In the lab, bulk CaF2 (Fm-3m) shows a smallest direct gap of 12.1 eV (far-UV reflectance). We ran HSE06@PBE on alpha-CaF2(111) (9.6 Å film) and found that its calculated minimum direct energy gap is 8.861 eV.